{"compound": "3R-copper(I) ferrite", "method": "LAK", "remark": "without LO-TO splitting", "ω_max(Γ) [1/cm]": 662, "measured": "highest zone-centre phonon = 692 cm⁻¹ (delafossite 3R rhombohedral, single crystal, 300 K, polarized micro-Raman)"}
{"compound": "β-plumbous fluoride", "method": "LDA", "remark": "without LO-TO splitting", "ω_max(Γ) [1/cm]": 260, "measured": "highest zone-centre phonon = 257 cm⁻¹ (300 K, Raman scattering)"}
{"compound": "orthorhombic dipotassium sulfate", "method": "r2SCAN, harmonic", "remark": "without LO-TO splitting", "ω_max(Γ) [1/cm]": 1164, "measured": "highest zone-centre phonon = 1146 cm⁻¹ (powder, Raman)"}
{"compound": "xenotime holmium(III) phosphate", "method": "AM05", "remark": "without LO-TO splitting", "ω_max(Γ) [1/cm]": 1044, "measured": "highest zone-centre phonon = 1057 cm⁻¹ (Raman)"}
{"compound": "rock-salt LiBr", "space_group": "Fm-3m", "method": "SCAN", "remark": "without LO-TO splitting", "ω_max(Γ) [1/cm]": 149, "measured": "LiBr (Fm-3m): highest zone-centre phonon = 170 cm⁻¹ (film, far-infrared transmission)"}
{"compound": "Nb2CAs MAX phase", "method": "rVV10", "remark": "without LO-TO splitting", "ω_max(Γ) [1/cm]": 581}
{"compound": "TmPO4", "space_group": "I41/amd", "method": "AM05", "remark": "without LO-TO splitting", "ω_max(Γ) [1/cm]": 1050, "measured": "highest zone-centre phonon = 1065 cm⁻¹ (single crystal, 295 K, polarised Raman scattering)"}
{"compound": "zincblende copper monochloride", "method": "RPBE", "remark": "without LO-TO splitting", "ω_max(Γ) [1/cm]": 98, "measured": "highest zone-centre phonon = 166 cm⁻¹ (4.2 K, inelastic neutron scattering)"}
{"compound": "Na2IrO3 (sodium iridate)", "space_group": "#12", "method": "r2SCAN+D3", "remark": "without LO-TO splitting", "ω_max(Γ) [1/cm]": 580}
{"compound": "orthorhombic palladium diselenide", "method": "optB86b-vdW", "remark": "without LO-TO splitting", "ω_max(Γ) [1/cm]": 199, "measured": "highest zone-centre phonon = 271.5 cm⁻¹ (orthorhombic puckered pentagonal layered, 300 K, Raman)"}
{"compound": "K2NiF4-type distrontium titanate", "method": "revPBE", "remark": "without LO-TO splitting", "ω_max(Γ) [1/cm]": 525, "measured": "highest zone-centre phonon = 578 cm⁻¹ (powder, Raman)"}
{"compound": "rock-salt EuSe", "space_group": "Fm-3m", "method": "BLYP", "remark": "without LO-TO splitting", "ω_max(Γ) [1/cm]": 114, "measured": "zone-centre TO phonon = 127 cm⁻¹ (face centered cubic)"}
{"compound": "2H-WSe2", "space_group": "P63/mmc", "method": "r2SCAN+D3", "remark": "without LO-TO splitting", "ω_max(Γ) [1/cm]": 311, "measured": "highest zone-centre phonon = 310 cm⁻¹ (resonant Raman scattering)"}
{"compound": "KV4O10", "space_group": "#63", "method": "r2SCAN", "remark": "without LO-TO splitting", "ω_max(Γ) [1/cm]": 1080}
{"compound": "BiTeI (bismuth tellurium iodide)", "space_group": "#156", "method": "AM05", "remark": "it relaxed far from the starting structure; without LO-TO splitting", "ω_max(Γ) [1/cm]": 151, "measured": "highest zone-centre phonon = 150 cm⁻¹ (trigonal layered ambient-pressure phase, single crystal, polarised Raman spectroscopy)"}
{"compound": "pyrochlore LHO", "method": "r2SCAN", "remark": "without LO-TO splitting", "ω_max(Γ) [1/cm]": 756, "measured": "highest zone-centre phonon = 755 cm⁻¹ (pyrochlore, powder, highest Raman-active mode, F2g, Raman spectroscopy)"}
{"compound": "c-boron nitride", "method": "PBE0", "remark": "without LO-TO splitting", "ω_max(Γ) [1/cm]": 1082, "measured": "highest zone-centre phonon = 1056 cm⁻¹ (zinc blende (cubic), Raman scattering)"}
{"compound": "gahnite (zinc aluminate)", "method": "vdW-DF3-opt2", "remark": "without LO-TO splitting", "ω_max(Γ) [1/cm]": 752, "measured": "highest zone-centre phonon = 758 cm⁻¹ (single crystal, Raman)"}
{"compound": "K2CrO4 (dipotassium chromate)", "space_group": "#62", "method": "B3LYP", "remark": "without LO-TO splitting", "ω_max(Γ) [1/cm]": 967}
{"compound": "cubic thallium monoiodide", "method": "r2SCAN+D4", "remark": "without LO-TO splitting", "ω_max(Γ) [1/cm]": 25, "measured": "zone-centre TO phonon = 53 cm⁻¹ (CsCl type, infrared absorption)"}
{"compound": "1T-platinum disulphide", "method": "vdW-DF2", "remark": "without LO-TO splitting", "ω_max(Γ) [1/cm]": 302, "measured": "PtS2 (P-3m1): highest zone-centre phonon = 343 cm⁻¹ (film, Raman)"}
{"compound": "cubic BaF2", "space_group": "Fm-3m", "method": "MS2", "remark": "without LO-TO splitting", "ω_max(Γ) [1/cm]": 239, "measured": "highest zone-centre phonon = 240.9 cm⁻¹ (fluorite, single crystal, 300 K, Raman spectroscopy)"}
{"compound": "ilmenite cobalt titanium trioxide", "method": "revPBE", "remark": "without LO-TO splitting", "ω_max(Γ) [1/cm]": 629, "measured": "highest zone-centre phonon = 695 cm⁻¹ (powder, Raman spectroscopy)"}
{"compound": "CsCl-type caesium iodide", "method": "r2SCAN+D3", "remark": "without LO-TO splitting", "ω_max(Γ) [1/cm]": 62, "measured": "highest zone-centre phonon = 63.71 cm⁻¹ (measured phonon dispersion)"}
{"compound": "InTe", "space_group": "Fm-3m", "method": "optB86b-vdW", "remark": "without LO-TO splitting", "ω_max(Γ) [1/cm]": 87}
{"compound": "cubic caesium silver bismuth bromide", "method": "PBEsol", "remark": "without LO-TO splitting", "ω_max(Γ) [1/cm]": 175, "measured": "highest zone-centre phonon = 177 cm⁻¹ (by Raman spectroscopy, on a single crystal)"}
{"compound": "zinc-blende GaAs", "space_group": "F-43m", "method": "vdW-DF2", "remark": "without LO-TO splitting", "ω_max(Γ) [1/cm]": 226, "measured": "highest zone-centre phonon = 268.2 cm⁻¹ (far-infrared ellipsometry)"}
{"compound": "KI", "space_group": "Fm-3m", "method": "rVV10", "remark": "without LO-TO splitting", "ω_max(Γ) [1/cm]": 110, "measured": "KI (Fm-3m): highest zone-centre phonon = 101 cm⁻¹ (film, far-infrared transmission)"}
{"compound": "spinel ZnCr2S4", "space_group": "Fd-3m", "method": "LDA", "remark": "without LO-TO splitting", "ω_max(Γ) [1/cm]": 405}
{"compound": "rocksalt calcium monosulfide", "space_group": "#225", "method": "r2SCAN+rVV10", "remark": "without LO-TO splitting", "ω_max(Γ) [1/cm]": 235, "measured": "highest zone-centre phonon = 229 cm⁻¹ (single crystal, infrared reflection)"}
{"compound": "1T-zirconium disulphide", "method": "vdW-DF3-opt2", "remark": "without LO-TO splitting", "ω_max(Γ) [1/cm]": 321, "measured": "highest zone-centre phonon = 334 cm⁻¹ (1T trigonal, 300 K, micro-Raman spectroscopy)"}
{"compound": "anatase (titanium(IV) oxide)", "method": "revTPSS", "remark": "without LO-TO splitting", "ω_max(Γ) [1/cm]": 617, "measured": "highest zone-centre phonon = 639 cm⁻¹ (anatase, powder, Raman)"}